{"compound": "Ga₂NiHf₆", "space_group": "P6̄2m, hexagonal", "method": "MS2", "remark": "doubtful: it includes the strain energy of another functional's geometry", "formation energy [eV per atom]": -0.40}
{"compound": "Al₂Co₂Ir₂CuHf", "space_group": "P4̄m2, tetragonal", "system": "under biaxial strain of +3% in the (001) plane", "method": "r²SCAN", "density of states within about 0.2 eV of the Fermi level [states/eV per atom]": 0.361, "mean in-plane stress, positive in tension [GPa]": 8.679}
{"compound": "Cu₂Co₃Ba", "space_group": "P6/mmm, hexagonal", "method": "PBEsol", "density of states within about 0.2 eV of the Fermi level [states/eV per atom]": 0.960, "spin polarisation near the Fermi level [%]": -73.25, "shear modulus (Hill average) [GPa]": 43.49, "Young's modulus (Hill average) [GPa]": 115.6, "elastic constant C11 [GPa]": 160.8, "elastic constant C12 [GPa]": 97.72}
{"compound": "body-centered cubic Al", "system": "external pressure of 10 GPa", "method": "LDA", "volume [Å³ per atom]": 14.7, "expt.": "Al (Fm-3m) at ambient pressure: volume = 16.41 Å³/atom (diffraction)"}
{"compound": "CdMg₂Br₆", "space_group": "C2/m, monoclinic", "method": "PBEsol+D3(BJ)", "calculated band gap [eV]": 3.28}
{"compound": "Zn3P2O8", "space_group": "P-1", "system": "-2.25% uniaxial strain along [010]", "method": "B3PW91", "calculated smallest direct gap [eV]": 5.824}
{"compound": "NbSc₂Mg₂", "space_group": "I4/mmm, tetragonal", "method": "revTPSS", "remark": "doubtful: it includes the strain energy of another functional's geometry", "formation energy [eV per atom]": 0.04}
{"compound": "Ca₂AsN₃", "space_group": "Cmc2₁, orthorhombic", "method": "MACE-MPA-0 (machine-learned potential)", "volume [Å³ per atom]": 15.6}